Calculations on the Rh_Hf defect in cubic trihafnium tetranitride (1 of 12 replaced) with DFT-r2SCAN (remark: doubtful) yield a substitutional energy of 6.97 eV.

With DFT-HSE06, we obtain for a neutral Ni vacancy in TiNi4Au [F-43m] (24-atom cell, from the pure elements) (remark: doubtful: it includes the strain energy of another functional's geometry) a defect formation enthalpy ΔH_f of 1.19 eV.

With DFT-r2SCAN, we obtain for monoclinic SnSi₅C₆ [Cm] a unit-cell edge length a of 11.72 Å, a b of 3.150 Å and a lattice parameter c of 7.559 Å.

With r²SCAN+SOC, we obtain for a neutral N interstitial in HfTi5Nb2N8 [I4/mmm] (32-atom cell, from the pure elements) a defect formation enthalpy ΔH_f of 3.47 eV.

With PET-OMAD-S (machine-learned potential), we obtain for monoclinic Mg₂Cd₄Se₂S₃Te [Cm] a speed of sound (shear waves, polycrystal) of 1.812 km/s and a Debye characteristic temperature from elastic data of 203.5 K.

Calculations on Ta3Zn2N [P4132] with SevenNet-0 (machine-learned potential) yield an atomic volume of 14.2 Å³ per atom.

Calculations on tetragonal Pt₄NiPd₃Au₄Ga₄ [I4mm] with HSE12s yield a DOS within ~0.4 eV of E_F of 0.219 states/eV per atom and a ΔE_mix vs. P4mm PtPdAuGa and P4mm PtNiAuGa of 10.03 meV/atom.

Calculations on monoclinic V₃SnO₈ [P2] with DFT-r2SCAN yield a unit-cell edge length a of 4.536 Å, a b of 5.501 Å and a lattice parameter c of 4.927 Å.

Calculations on the Cd_Ga defect in orthorhombic La₂GaTe [Cmcm] (1 of 8 replaced) with MS-PBEl (remark: doubtful: it includes the strain energy of another functional's geometry) yield a substitutional energy of 0.73 eV.

With DFT-HSE06, we obtain for the (1 1 0) surface plane of orthorhombic YTaN₂O [Pmc2₁] (9.0 Å thick film) a computed minimum direct band gap of 2.839 eV. When bulk YTaN2O (alloy, Pnma) is measured, the band gap is 2.1 eV (diffuse reflectance).

Calculations on Ru substituting for Ti in TiAl2 [Cmmm] (1 in 12) with r²SCAN+D3(BJ) (remark: doubtful: it includes the strain energy of another functional's geometry) yield a substitutional energy of 0.42 eV.

Calculations on the Cu_Ni defect in B20 nickel monosilicide [P2₁3] (1 of 16 replaced) with DFT-PBEsol (remark: doubtful: the average over energy may be far from the value at the Fermi level itself, and can even change the other way) yield a DOS within ~0.4 eV of E_F of 0.381 states/eV per atom.

Calculations on the V_Se⁰ defect (site 4 of 5) in a sheet of Ga₆Se₅S (36-atom simulation cell) with GAM (remark: doubtful) yield an ionization energy of 5.39 eV.

Calculations on a neutral Y interstitial in YPd3Au4 [C2/m] (32-atom cell, from the pure elements) with rMS-RPBEl (remark: doubtful: it includes the strain energy of another functional's geometry) yield a defect formation enthalpy ΔH_f of -1.77 eV.

With PET-OMat-S (machine-learned potential), we obtain for cubic Al₄Te₃S [Pm-3m] a shear modulus (VRH average) of 24.82 GPa, a polycrystalline Young's modulus (Hill) of 63.33 GPa, a frequency of the highest optical mode at Γ in the computed cell of 216.8 cm^-1, a Poisson's ratio (Hill) of 0.276, a longitudinal sound speed in the polycrystalline material of 4.181 km/s and a speed of sound (shear waves, polycrystal) of 2.325 km/s.

With DFT-HSE06, we obtain for the (1 0 0) surface plane of monoclinic Pd₃Au₂AgSn₆ [C2/m] (6.6 Å thick film) a DOS within ~0.2 eV of E_F of 0.335 states/eV per atom.

With rVV10, we obtain for a sheet of Cr2Te2BrI [Pmm2] (1 layer) an E_form of -0.39 eV/atom.

With DFT-r2SCAN, we obtain for Zn substituting for Ga in Ga2Te5 [I4/m] (25% Zn) a unit-cell edge length a of 7.988 Å, a lattice parameter c of 6.981 Å, an avg. dopant–NN distance (4 neighbors) of 2.668 Å and a volume change per atom of -3.078 %.

Calculations on tetragonal MnFe₂F₈ [I-42m] with DFT-PBEsol (remark: not the ground state) yield a net magnetization of 1.29 μB/atom.

With CAM-B3LYP+SOC, we obtain for Sr substituting for Ra in RaPdO2 [Cmcm] (25% Sr) (remark: doubtful: the step to a band edge, which was taken from another method's bands, may not hold here) a computed max. energy gap near E_F of 5.890 eV and a computed E_gap (HOMO-LUMO) of 5.890 eV.

Calculations on the (100) surface of Cs2Rb2OAt2 [I4/mmm] (5.7 Å film) with DFT (LDA) (remark: doubtful: it includes the strain energy of another functional's geometry) yield a surface energy γ of 0.20 J/m².

Calculations on the Au_Pd defect in tetragonal PdNiGe [P4/nmm] (25% Au substitution) with DFT-PBEsol yield a DOS within ~0.4 eV of E_F of 0.392 states/eV per atom.

Calculations on the (1 1 0) surface plane of tetragonal CoNi₃Cu₂ [P4mm] (3.5 Å thick film) with DFT-PBEsol yield a DOS within ~0.2 eV of E_F of 1.374 states/eV per atom and a largest on-site spin moment of 1.855 Bohr magnetons.

With DFT-PBEsol, we obtain for Ni substituting for Al (site 1 of 3) in Al3B3P4As2 [Cm] (1 in 6) a computed E_gap (HOMO-LUMO) of 0.000 eV.

With DFT-HSE06, we obtain for the Cl_N defect in cubic manganese mononitride [Fm-3m] (1 of 16 replaced) (remark: not the ground state; doubtful: it includes the strain energy of another functional's geometry) a substitutional energy of 2.13 eV.

With DFT-PBEsol, we obtain for Cu substituting for Ge in HfGeO4 [I41/a] (1 in 4) a substitutional energy of 6.20 eV.

Calculations on the H_F defect (2-fold site) in orthorhombic RbKAlF₅ [Pmmm] (1 of 20 replaced) with DFT-HSE06 yield a computed max. energy gap near E_F of 6.761 eV and a computed E_gap (HOMO-LUMO) of 6.761 eV.

Calculations on the (1 1 0) surface plane of monoclinic Ti₆N₅ [C2/m] (12.8 Å thick film) with DFT-PBEsol yield a workfunction of 3.29 eV.

With DFT-HSE06, we obtain for cubic U₃Pt₃Sn₄ [I-43d] (remark: not the ground state) a DOS within ~0.4 eV of E_F of 0.688 states/eV per atom, a spin polarization near the Fermi level of -6.90 % and a largest on-site spin moment of 2.131 Bohr magnetons.

With DFT-HSE06, we obtain for the Mo_W defect (site 1 of 2) in monoclinic W₃O₈ [P2/c] (1 of 12 replaced) a DOS within ~0.4 eV of E_F of 0.025 states/eV per atom, a spin polarization near the Fermi level of 75.28 %, a total magnetic moment per cell of 2 Bohr magnetons and a largest on-site spin moment of 1.769 Bohr magnetons.

Calculations on the Cr_Fe defect (site 3 of 6) in tetragonal Fe₆PtPdNi₂ [P4mm] (16.7% Cr substitution) with DFT-PBEsol yield a unit-cell edge length a of 2.631 Å, a lattice parameter c of 17.22 Å, an avg. dopant–NN distance (12 neighbors) of 2.577 Å and a volume change per atom of -0.517 %.

Calculations on Er substituting for Ag in chalcopyrite AgAlS2 [I-42d] (1 in 8) with HSEsol (remark: doubtful) yield a total magnetic moment per cell of 2.001 Bohr magnetons and a largest on-site spin moment of 2.056 Bohr magnetons.